First-principles data

r²SCAN run on CrPt2Pd in P4/mmm finished: lattice parameter a = 3.893 Å, length of lattice vector c = 3.887 Å, density = 15.46 g cm⁻³, mean distance to the closest neighbouring atom = 2.751 Å
HSE run on Ga4NAs2Sb in I-42m, No. 121 finished: lattice parameter a = 5.526 Å, length of lattice vector c = 10.72 Å, density = 5.728 g cm⁻³, mean distance to the closest neighbouring atom = 2.195 Å, shortest bond length from As to its first coordination sphere = 2.458 Å, longest As–X distance (X = first-shell neighbor) = 2.458 Å
r²SCAN run on Al4CuNi5 in P4/mmm, No. 123 finished: lattice parameter a = 2.872 Å, length of lattice vector c = 14.00 Å, density = 6.685 g cm⁻³, mean distance to the closest neighbouring atom = 2.459 Å
r²SCAN run on ZnCd2Mg3Te6 in P-4m2, No. 115 finished: lattice parameter a = 4.551 Å, length of lattice vector c = 19.34 Å, density = 4.680 g cm⁻³, mean distance to the closest neighbouring atom = 2.773 Å
r²SCAN run on RuNb3 in Fm-3m, No. 225 finished: lattice parameter a = 6.429 Å, density = 9.492 g cm⁻³, mean distance to the closest neighbouring atom = 2.784 Å
r²SCAN run on Ag3CuNi in Cm, No. 8, pressure: 4 GPa finished: lattice parameter a = 8.553 Å, unit-cell edge length b = 3.855 Å, length of lattice vector c = 5.997 Å, density = 10.36 g cm⁻³, mean distance to the closest neighbouring atom = 2.652 Å, shortest bond length from Ni to its first coordination sphere = 2.646 Å
r²SCAN run on Ta2O5 in Pmmn, No. 59, -1% strain applied along the [001] axis finished: lattice parameter a = 3.841 Å, unit-cell edge length b = 13.04 Å, length of lattice vector c = 3.838 Å, density = 7.638 g cm⁻³, mean distance to the closest neighbouring atom = 1.931 Å, shortest bond length from O to its first coordination sphere = 1.900 Å; vs measured: unstrained Ta2O5 (orthorhombic): density = 8 g/cm³
GGA-PBEsol run on GdNaSe2 in R-3m, No. 166 finished: lattice parameter a = 4.132 Å, length of lattice vector c = 20.62 Å, density = 5.527 g cm⁻³, mean distance to the closest neighbouring atom = 2.905 Å; vs measured: a = 4.166, c = 20.82 Å (NaFeO2 type)
r²SCAN run on CuMgO2 in Cmme, No. 67 finished: lattice parameter a = 6.026 Å, unit-cell edge length b = 8.223 Å, length of lattice vector c = 3.024 Å, density = 5.313 g cm⁻³, mean distance to the closest neighbouring atom = 2.005 Å, shortest bond length from Cu to its first coordination sphere = 1.946 Å
r²SCAN run on LaScNi2Sn2 in P-3m1, at 1 GPa finished: lattice parameter a = 4.432 Å, length of lattice vector c = 7.306 Å, density = 7.197 g cm⁻³, mean distance to the closest neighbouring atom = 2.745 Å, shortest bond length from La to its first coordination sphere = 3.319 Å, longest La–X distance (X = first-shell neighbor) = 3.653 Å
r²SCAN run on Hg4MgSTe4 in I-4m2, No. 119, +1.5% equibiaxial strain in (001) finished: lattice parameter a = 4.637 Å, length of lattice vector c = 31.03 Å, density = 6.816 g cm⁻³, mean distance to the closest neighbouring atom = 2.766 Å, shortest bond length from Te to its first coordination sphere = 2.798 Å, longest Te–X distance (X = first-shell neighbor) = 2.852 Å
r²SCAN run on CuPdSrGe2 in I-4m2, No. 119, pressure: 12 GPa finished: lattice parameter a = 4.172 Å, length of lattice vector c = 9.896 Å, density = 7.769 g cm⁻³, mean distance to the closest neighbouring atom = 2.585 Å, shortest bond length from Cu to its first coordination sphere = 2.433 Å, longest Cu–X distance (X = first-shell neighbor) = 2.433 Å
r²SCAN run on Al2GaInN4 in P-42m, No. 111, +1.6% equibiaxial strain in (110) finished: lattice parameter a = 4.575 Å, length of lattice vector c = 4.631 Å, density = 5.048 g cm⁻³, mean distance to the closest neighbouring atom = 1.955 Å, shortest bond length from Ga to its first coordination sphere = 1.987 Å, longest Ga–X distance (X = first-shell neighbor) = 1.997 Å
r²SCAN run on MgZnCd2Te4 in Cm, +3% biaxial strain in the (010) plane finished: lattice parameter a = 15.53 Å, unit-cell edge length b = 4.427 Å, length of lattice vector c = 8.108 Å, density = 4.989 g cm⁻³, mean distance to the closest neighbouring atom = 2.773 Å, shortest bond length from Cd to its first coordination sphere = 2.842 Å
r²SCAN run on Heusler SnPd2Hf finished: lattice parameter a = 6.560 Å, density = 12.00 g cm⁻³, mean distance to the closest neighbouring atom = 2.840 Å, shortest bond length from Hf to its first coordination sphere = 2.840 Å, longest Hf–X distance (X = first-shell neighbor) = 2.840 Å; vs measured: a = 6.527 Å (cubic MnCu2Al-type full Heusler, 300 K, powder XRD)
r²SCAN run on c-BN finished: lattice parameter a = 3.613 Å, density = 3.494 g cm⁻³, mean distance to the closest neighbouring atom = 1.565 Å, mean B–neighbor distance (4 nearest neighbors) = 1.565 Å; vs measured: a = 3.615 Å (zinc blende, high-pressure form), density = 3.5 g/cm³ (cubic, approximate)
r²SCAN run on Zn3CaSeTe3 in R3m, No. 160 finished: lattice parameter a = 4.382 Å, length of lattice vector c = 43.70 Å, density = 4.784 g cm⁻³, mean distance to the closest neighbouring atom = 2.621 Å, shortest bond length from Te to its first coordination sphere = 2.645 Å, longest Te–X distance (X = first-shell neighbor) = 2.682 Å
r²SCAN run on Fr2LuAgBr6 in Fm-3m finished: lattice parameter a = 11.22 Å, density = 5.682 g cm⁻³, mean distance to the closest neighbouring atom = 2.999 Å, mean Br–neighbor distance (2 nearest neighbors) = 2.805 Å
r²SCAN run on SnMg2SiN4 in I-42m, No. 121 finished: lattice parameter a = 4.511 Å, length of lattice vector c = 9.482 Å, density = 4.327 g cm⁻³, mean distance to the closest neighbouring atom = 1.881 Å, shortest bond length from Sn to its first coordination sphere = 2.087 Å, longest Sn–X distance (X = first-shell neighbor) = 2.087 Å
r²SCAN run on AgKF2 in P6_3/mmc, No. 194, -3% equibiaxial strain in (11-20) finished: lattice parameter a = 3.478 Å, length of lattice vector c = 11.86 Å, density = 4.784 g cm⁻³, mean distance to the closest neighbouring atom = 2.501 Å, shortest bond length from F to its first coordination sphere = 2.483 Å, longest F–X distance (X = first-shell neighbor) = 2.840 Å
HSE run on SnCu2BeSeS3 in P1, No. 1, pressure: 10 GPa finished: lattice parameter a = 5.200 Å, unit-cell edge length b = 5.237 Å, length of lattice vector c = 6.276 Å, density = 5.136 g cm⁻³, mean distance to the closest neighbouring atom = 2.144 Å, shortest bond length from S to its first coordination sphere = 2.036 Å
r²SCAN run on trigonal BaSi2 finished: lattice parameter a = 4.055 Å, length of lattice vector c = 5.370 Å, density = 4.202 g cm⁻³, mean distance to the closest neighbouring atom = 2.730 Å, mean Ba–neighbor distance (6 nearest neighbors) = 3.311 Å; vs measured: a = 4.047, c = 5.33 Å (high-pressure form, EuGe2 type, X-ray diffraction), density = 4.26 g/cm³ (high-pressure form, EuGe2 type)
r²SCAN run on zircon-type LuPO4, pressure: 8 GPa finished: lattice parameter a = 6.676 Å, length of lattice vector c = 5.902 Å, density = 6.816 g cm⁻³, mean distance to the closest neighbouring atom = 1.643 Å, shortest bond length from O to its first coordination sphere = 1.530 Å, longest O–X distance (X = first-shell neighbor) = 1.530 Å; vs measured: LuPO4 (I41/amd) at ambient pressure: density = 6.5 g/cm³ (single crystal, Ce-activated); LuPO4 (xenotime, I41/amd) at ambient pressure: a = 6.783, c = 5.947 Å
r²SCAN run on Ba2RhPd in R3m finished: lattice parameter a = 4.493 Å, length of lattice vector c = 26.10 Å, density = 5.283 g cm⁻³, mean distance to the closest neighbouring atom = 2.941 Å, shortest bond length from Ba to its first coordination sphere = 3.288 Å, longest Ba–X distance (X = first-shell neighbor) = 3.290 Å